Computed values

## cubic potassium hexachlororhenate
SevenNet-0 (machine-learned potential) results
remark: not the ground state
volume: 28.6 Å³ per atom
experiment: volume 26.64 Å³/atom (diffraction)

## silica [I-4]
Tersoff (force field) results
volume: 16.7 Å³ per atom
experiment: SiO2 (P3221): volume 12.56 Å³/atom (298 K, diffraction)

## K4BrCl3 [Im-3m]
r2SCAN+D4 results
volume: 27.6 Å³ per atom

## Ti2FeCoO6 [R3]
PBE results
volume: 10.4 Å³ per atom